DFT results

Crystal  Space group  System  Method  V/N [A^3/atom]  measured
Mn4IrAl  Amm2  -  r2SCAN meta-GGA  14  -
Na4NbB3N6  Im-3m  -  r2SCAN meta-GGA  12  -
Lu2FeRuC2  Pmmm  -  r2SCAN meta-GGA  15  -
trisodium niobate  I-43m  -  r2SCAN meta-GGA  12  Na3NbO4 (C2/m): volume 12.25 Å³/atom (300 K, diffraction)
KCaRu4P4  P4/mmm  -  r2SCAN meta-GGA  18  -
MgMoO  Ima2  -  r2SCAN meta-GGA  14  -
ZnInTe  P-3m1  -  r2SCAN+rVV10  31  -
Zn2FeScO5  Pnnm  -  r2SCAN+U  12  -
Tl2In2Se3  P21/c  -  HSE06+D3  29  -
YAu2O4  C2/c  -  r2SCAN meta-GGA  13  -
GeV2S4  P-3m1  -  r2SCAN meta-GGA  19  -
Sr4NiO5  I-4  -  r2SCAN+U  15  -
In2TiOBr4  P4mm  -  r2SCAN+rVV10  28  -
Cu2Se3  P-3m1  ISPIN = 1  r2SCAN+rVV10  20  -
1T-titanium(IV) telluride  P-3m1  -  r2SCAN+rVV10  27  volume 26.76 Å³/atom (diffraction)
Cu2RhTiO6  P21  -  r2SCAN meta-GGA  10  -